In the lab, unstrained MoTe2 (P63/mmc) shows a highest zone-centre phonon of 290 cm⁻¹ (micro-Raman). rev-vdW-DF2 gives 2H-MoTe₂ (uniaxial [112̄0] strain of -2%) (remark: without LO-TO splitting) an ω_max(Γ) of 286 cm-1. r2SCAN gives YAlPAs (R3m, No. 160) an electron effective mass of 0.52 mₑ. PBE+D3(BJ) gives WMo₃S₄Se₄ (Pm, No. 6) (-1% (001) biaxial strain) a maximum first-shell Se–neighbour separation r_max of 2.529 Å and a relative change in the (001) interplanar spacing of 0.395 %. PBEsol gives ScMg₂Se₃F (P6̄m2, No. 187) (+3% (0001) biaxial strain) an atomic volume of 18.8 Å³/atom. PBEsol gives ZrCoP (F4̄3m, No. 216) (remark: doubtful) an electron effective mass of 2.56 mₑ. rev-vdW-DF2 predicts that Ge₂BiGaS₅ (P3m1, No. 156) (at 6 GPa) has a lattice parameter a of 3.710 Å, a lattice constant c of 14.51 Å, a mass density of 5.607 g/cm^3, a mean NN distance of 2.571 Å, a smallest first-neighbour distance of sulfur of 2.398 Å and a maximum first-shell S–neighbour separation r_max of 2.931 Å. LDA gives W2MoReS8 (Pm) a formation energy of -0.91 eV atom⁻¹. vdW-DF-C09 predicts that Li₃As (Fm3̄m, No. 225) has a VRH shear modulus G of 36.26 GPa, a Hill Young's modulus E_H of 84.85 GPa, a C11 of 64.17 GPa, a C12 of 32.19 GPa and a C44 of 62.14 GPa.